| Formula | Space group | Functional | Volume per atom [A^3/atom] | experiment |
|---|---|---|---|---|
| ZrNbO4 | P-4m2 | SevenNet-0 (machine-learned potential) | 11.4 | - |
| Sn2SeS | P4/mmm | revPBE | 27.6 | - |
| Ga4PN2As | Amm2 | PBEsol | 15.9 | - |
| InN | F-43m | optB88-vdW | 16.4 | InN (P63mc): volume = 15.39 Å³/atom (diffraction) |
| ordered Si0.5Sn0.25Ge0.25 | Pmm2 | GFN1-xTB (tight binding) | 24.7 | - |
| 4H-Ge | - | PBEsol | 23.0 | Ge (Fd-3m): volume = 22.64 Å³/atom (298 K, diffraction) |
| Bi3SbSeTe5 | Cm | PET-OMAD-S (machine-learned potential) | 32.2 | - |
| ordered K0.5Na1.5TeO3 | P-3 | MACE-MPA-0 (machine-learned potential) | 16.8 | - |
| ordered Ga1.5Al0.5O3 | R3 | PBE | 9.7 | - |
| YInTeSe | R3m | PBEsol | 29.6 | - |
| Pt2Ge | I4/mmm | PET-OMat-S (machine-learned potential) | 17.1 | - |
| 4H-SnS2 | P63mc | optB86b-vdW | 23.1 | - |